rev-vdW-DF2 predicts that Ge2SbAlSe5 in P3m1 ((0001) plane strained biaxially by -0.8%) has a V/N of 23.2 A^3/atom.
GGA-PBEsol gives GaAl2B2As5 in Imm2 (uniaxial strain ∥ [100]: -1%) (remark: doubtful: the gap is so narrow that the bands may be inverted) an electron band mass of 0.36 m0.
r²SCAN predicts that AuCu2Sn3 in Cm ((001) plane strained biaxially by -0.75%) has a largest Cu–ligand distance in the first coordination shell of 2.916 Å and an out-of-plane strain normal to (001) of 0.841 %.
LDA+U gives manganese orthotellurate in R-3 ((11-20) plane strained biaxially by -2.25%) (remark: not the ground state) a net magnetic moment μ of 1.50 μB/atom.
GGA-PBEsol predicts that IrPtCo2Cu2 in P3m1 (+0.5% uniaxial strain along [0001]) has a density of electronic states g(E) within roughly 0.4 eV on either side of the Fermi level of 1.016 states/eV per atom, an electron spin polarization in an energy window around EF of -45.32 %, a highest spin magnetic moment among all atomic sites of 1.740 μ_B, an energy difference ΔE with respect to the unstrained lattice of 0.286 meV atom⁻¹ and an axial stress under uniaxial loading (tensile positive) of 1.638 GPa.
MACE-MPA-0 (machine-learned potential) gives Na6CSe in P-6m2 a V/N of 23.3 A^3/atom.
AM05 gives CuAu-ordered Ga2SbAs ((100) plane strained biaxially by +1.6%) an energy difference ΔE with respect to the unstrained lattice of 4.751 meV atom⁻¹ and an avg. in-plane stress (+ = tension) of 1.887 GPa.
TPSS predicts that Sr2Ga3Al5 in P2 (-2.4% uniaxial strain along [001]) has a calculated energy band gap of 0.00 eV.
r²SCAN gives Ag2PtH4 in I4/mmm a density of electronic states g(E) within roughly 0.2 eV on either side of the Fermi level of 0.022 states/eV per atom.
GGA-PBE gives BaCaZr2O6 in P4/mmm an electron band mass of 0.52 m0.
GGA-PBE predicts that Cs2PbF6 in Fm-3m (lattice parameters set to Cs2GeF6 values) has a Poisson's ratio (Hill) of 0.370, a longitudinal sound velocity vl (polycrystalline) of 2.280 km/s, a polycrystalline transverse sound velocity of 1.036 km/s and a Debye temperature from elastic constants of 125.2 K.
r²SCAN gives SrTi2SnO6 in P4/mmm (at 1.5 GPa) an a of 3.906 Å, a c of 7.819 Å, a crystallographic density Dx of 5.541 g/cm³, a mean nearest-neighbour distance of 2.113 Å, a d_min(Sn–first shell) of 2.762 Å and a largest Sn–ligand distance in the first coordination shell of 2.780 Å.
r²SCAN predicts that ZrTi3Si4 in Pm has a V/N of 15.5 A^3/atom.
GGA-PBE predicts that GaAlP2 in R3m ((0001) plane strained biaxially by -4.5%) has a V/N of 19.7 A^3/atom.
vdW-DF-C09 predicts that an isolated sheet of indium monoselenide (+2.4% equibiaxial in-plane strain) has an energy difference ΔE with respect to the unstrained lattice of 8.627 meV atom⁻¹ and a mean in-plane stress (σxx + σyy)/2 (negative in compression) of 1.547 N/m.
GGA-PBEsol predicts that La2ScHf in Pmm2 has a V/N of 27.6 A^3/atom.
GGA-PBE gives Te2SO9 in Cmmm a crystallographic density Dx of 4.397 g/cm³, a mean nearest-neighbour distance of 1.799 Å, an a of 7.134 Å, a lattice constant b of 12.02 Å, a c of 3.799 Å and an average distance from the Te site to its 6 nearest neighbors of 1.947 Å.
GGA-PBEsol predicts that Sn2HfGeSi2N8 in Cm (uniaxial strain ∥ [001]: +1.6%) has an energy difference ΔE with respect to the unstrained lattice of 2.800 meV atom⁻¹ and an axial stress under uniaxial loading (tensile positive) of 5.049 GPa.
PBE+D3 gives Cs2LiBiBr6 in Fm-3m (uniaxial strain ∥ [111]: +0.5%) (remark: doubtful) a hole eff. mass (directional harmonic avg.) of 1.180 m0.
r²SCAN gives Mn2NiCuSb2 in R3m a net magnetic moment μ of 1.50 μB/atom.
WC gives rubidium cadmium bromide in P63/mmc (remark: doubtful: it includes the strain energy of another functional's geometry) an enthalpy of formation of -1.34 eV per atom. Experimentally, RbCdBr3 (Pnma) has a formation enthalpy of -727 kJ/mol (by solution calorimetry).
GGA-PBEsol gives Mg2ZnO3 in C2/m ((001) plane strained biaxially by -1%) a hole eff. mass (directional harmonic avg.) of 1.436 m0, an energy difference ΔE with respect to the unstrained lattice of 2.169 meV atom⁻¹ and an avg. in-plane stress (+ = tension) of -3.447 GPa.
GGA-PBEsol predicts that Pb2SSe in R-3m has a calculated energy band gap of 0.18 eV. In the lab, PbS0.5Se0.5 (alloy, Fm-3m) shows a band gap of 0.33 eV (300 K).
r²SCAN predicts that Mn2S3O9 in P63/m has a net magnetic moment μ of 0.57 μB/atom.
PBE+D3(BJ) gives AlGaSe2Te in R3m a crystallographic density Dx of 5.539 g/cm³, a mean nearest-neighbour distance of 2.595 Å, an a of 3.741 Å and an average distance from the Al site to its 6 nearest neighbors of 2.681 Å.
r2SCAN+rVV10 predicts that SnSiTe in P4/nmm ((001) plane strained biaxially by +1.6%) has an out-of-plane strain normal to (001) of -1.444 %.
GGA-PBEsol predicts that CrO in P42/mmc (+1.6% biaxial strain in the (001) plane) has a V/N of 11.0 A^3/atom.
GLLB-SC predicts that NaCO2 in P21/c (+0.5% uniaxial strain along [010]) has a calculated energy band gap of 5.72 eV.
PET-OMat-S (machine-learned potential) predicts that InAlBN3 in P3m1 has an enthalpy of formation of -0.38 eV per atom.
LDA (VWN) gives tellurium diiodide in P42/mnm (under 0.5 GPa) a calculated energy band gap of 0.34 eV.
RPBE predicts that In2GaAsSb2 in P3m1 (at 4.5 GPa) has a V/N of 30.2 A^3/atom.
r²SCAN predicts that Sc4GaN5 in Immm has a polycrystalline transverse sound velocity of 5.519 km/s and a Debye temperature from elastic constants of 817.0 K.